Within r2SCAN + SOC, CsBaP3 [C2/m] is found to have a valence-band spin-splitting energy of 0.00 meV, a linear spin-splitting coefficient for holes of 0.00 eV Å, a SOC-induced conduction-band spin splitting of 0.00 meV and a spin-splitting parameter α of the conduction band of 0.00 eV Å.

Within r2SCAN, Rh5Ga3 [Cmmm, No. 65] is found to have a mean Bader atomic volume of rhodium of 15.4 Å3 and a mean Bader atomic volume of gallium of 10.9 Å3.

Within r2SCAN+rVV10 shifted to the HSE06 gap, C6H2K2N2O4 [Pnma] is found to have a n (E ∥ a, λ = 589 nm) of 1.51, a real part of the refractive index for E ∥ b at 589 nm of 1.84 and a refractive index along the c axis at 589 nm of 1.85.

FrAuUTe3 [Cmcm, No. 63] was studied in r2SCAN+rVV10, where its mean Bader atomic volume of francium equals 42.3 Å3, its mean Bader atomic volume of gold equals 26.3 Å3, its mean Bader atomic volume of uranium equals 22.3 Å3 and its mean Bader atomic volume of tellurium equals 41.7 Å3.

Sc5Co4Sn [P4/mmm] was studied in r2SCAN, where its Sc 3d contribution to N(E_F) in states per eV per Sc atom equals 0.28, its Co 3d contribution to N(E_F) in states per eV per Co atom equals 0.13, its Sn 5s contribution to N(E_F) in states per eV per Sn atom equals 0.015 and its Sn 5p contribution to N(E_F) in states per eV per Sn atom equals 0.19.

Y8Sn3Te4S [R-3m, No. 166] was studied in r2SCAN+rVV10, where its ρλ along the worst axis equals 31.7 ×10⁻¹⁶ Ω m².

C4H12Cl3CuN2 [C2/c, No. 15] was studied in r2SCAN+rVV10, where its hole mass along an axis tilted 2° from [10−1] equals 22 m_e and its m_h* along b equals 25 m_e.

Within r2SCAN, CrB2 [P63/mmc] is found to have a compression modulus of 285 GPa. Experiment gives CrB2 (P6/mmm) a bulk modulus of 228 GPa.

InGaVF6 [P312, No. 149] was studied in r2SCAN+U, where its mean Bader atomic volume of indium equals 31.0 Å3, its mean Bader atomic volume of gallium equals 6.6 Å3, its mean Bader atomic volume of vanadium equals 11.0 Å3 and its mean Bader atomic volume of fluorine equals 15.6 Å3.

Within r2SCAN, LaTeO4Cl [C2/m] is found to have an enthalpy of formation of -2.0 eV atom⁻¹.

NbMn4In [F-43m, No. 216] was studied in r2SCAN, where its D(E_F) equals 0.87 per eV per atom.

Lu5Tc2O12 [C2/m, No. 12] was studied in r2SCAN, where its m*_DOS (electrons) equals 1.8 m_e, its effective density of states at the conduction band edge at 300 K equals 5.8e+19 cm^-3, its energy offset of the next same-spin conduction band equals 1.49 eV, its energy separation to the opposite-spin conduction band minimum equals 0.45 eV, its effective mass of holes equals 7.0 m_e and its DOS effective mass m*_DOS (holes) equals 8.0 m_e.

Within r2SCAN, SrAu3In6 [P21/m] is found to have a N(E_F) with SOC of 0.40 per eV per atom.

Within r2SCAN, Y2In9Sn [P4/mmm] is found to have a R at λ = 450 nm of 73 %, a R at λ = 550 nm of 80 %, a R at λ = 633 nm of 80 % and a R at λ = 650 nm of 80 %.

Bi3PtO7 [C2221, No. 20] was studied in r2SCAN, where its N(E_F) with SOC equals 0.30 per eV per atom.

Within r2SCAN, Ta [P63/mmc, No. 194] is found to have an Im ε_inter at ħω = 0.5 eV of 65, an Im ε_inter at ħω = 0.75 eV of 39, an Im ε_inter at ħω = 1 eV of 42, an Im ε_inter at ħω = 1.25 eV of 41, an Im ε_inter at ħω = 1.5 eV of 39 and an Im ε_inter at ħω = 2 eV of 34.